DFT results

Ni2MnTaO6 (space group R3) by SevenNet-l3i5 (machine-learned potential) (remark: without LO-TO splitting) -> highest optical phonon frequency at Γ 734 cm^-1
CaTcF6 (space group R-3) by PET-MAD-S 1.6 (machine-learned potential) (remark: without LO-TO splitting) -> highest optical phonon frequency at Γ 630 cm^-1
Mg$_2$Si (magnesium silicide) (space group Fm-3m) by PBEsol+D3(BJ) (remark: doubtful: differences from other cells or methods may come from unequal k-meshes, smearings or other settings; without LO-TO splitting) -> highest optical phonon frequency at Γ 303 cm^-1; vs expt.: highest zone-centre phonon = 267 cm⁻¹ (at 300 K)
BaTiSn2O6 (space group P4mm) by MACE-MPA-0 (machine-learned potential) (remark: doubtful: it relaxed to a cell whose proportions differ from the given one's by over 8%; without LO-TO splitting) -> highest optical phonon frequency at Γ 759 cm^-1
Pd$_3$Si$_4$ (space group C2/m) by SevenNet-0 (machine-learned potential) (remark: without LO-TO splitting) -> highest optical phonon frequency at Γ 326 cm^-1
Bi$_2$O$_6$U (space group P-3m1) by DFT-PBEsol (remark: without LO-TO splitting) -> highest optical phonon frequency at Γ 627 cm^-1
Al$_2$SSn (space group I-42d) by DFT-PBEsol (remark: without LO-TO splitting) -> highest optical phonon frequency at Γ 339 cm^-1
C$_{14}$H$_9$I (space group Pnma), under 6 GPa by r²SCAN+D3(BJ) (remark: without LO-TO splitting) -> highest optical phonon frequency at Γ 3252 cm^-1
NiSi$_3$Ti (space group Cmmm) by DFT-PBEsol (remark: without LO-TO splitting) -> highest optical phonon frequency at Γ 543 cm^-1
AuPd$_2$Pt (space group P4/mmm) by PET-OMat-S (machine-learned potential) (remark: without LO-TO splitting) -> highest optical phonon frequency at Γ 186 cm^-1
Bi$_2$HgSn (space group P4/mmm) by PET-OMat-S (machine-learned potential) (remark: without LO-TO splitting) -> highest optical phonon frequency at Γ 78 cm^-1
Al$_8$CaY$_3$ (space group R3m) by MACE-MPA-0 (machine-learned potential) (remark: without LO-TO splitting) -> highest optical phonon frequency at Γ 305 cm^-1
MoFe7 (space group P-6m2) by PET-OMat-S (machine-learned potential) (remark: without LO-TO splitting) -> highest optical phonon frequency at Γ 283 cm^-1
TiZn2Al5 (space group C2/m) by DFT-PBEsol (remark: without LO-TO splitting) -> highest optical phonon frequency at Γ 347 cm^-1
Co$_4$Ni$_3$Pd$_2$Pt (space group P4mm) by EAM (force field) (remark: without LO-TO splitting) -> highest optical phonon frequency at Γ 295 cm^-1
AgCaTe$_2$ (space group P4/mmm) by SevenNet-l3i5 (machine-learned potential) (remark: without LO-TO splitting) -> highest optical phonon frequency at Γ 187 cm^-1
IrGe (space group P63mc) by HSEsol (remark: without LO-TO splitting) -> highest optical phonon frequency at Γ 278 cm^-1
Bi$_3$O$_9$Ru$_2$Sc (space group C2/m) by MACE-MPA-0 (machine-learned potential) (remark: without LO-TO splitting) -> highest optical phonon frequency at Γ 621 cm^-1
C$_5$H$_5$NO$_3$S (space group P2$_1$/c), under 6 GPa by r²SCAN+D3(BJ) (remark: without LO-TO splitting) -> highest optical phonon frequency at Γ 3332 cm^-1
CaCu$_2$GeSe$_4$ (space group I-42m) by PET-OMat-S (machine-learned potential) (remark: without LO-TO splitting) -> highest optical phonon frequency at Γ 256 cm^-1
RbCsSc2S4 (space group P-6m2) by PET-MAD-S 1.6+D3(BJ) (machine-learned potential) (remark: without LO-TO splitting) -> highest optical phonon frequency at Γ 372 cm^-1
AgAl$_4$Ni$_2$ (space group I4mm) by PET-OMat-S (machine-learned potential) (remark: without LO-TO splitting) -> highest optical phonon frequency at Γ 413 cm^-1
AuIn$_2$Ni$_2$ (space group I4mm) by PET-OMat-S (machine-learned potential) (remark: without LO-TO splitting) -> highest optical phonon frequency at Γ 197 cm^-1
Al$_2$In (space group P-3m1), -3% (0001) biaxial strain, out-of-plane dimension fixed by DFT-PBEsol (remark: without LO-TO splitting) -> highest optical phonon frequency at Γ 273 cm^-1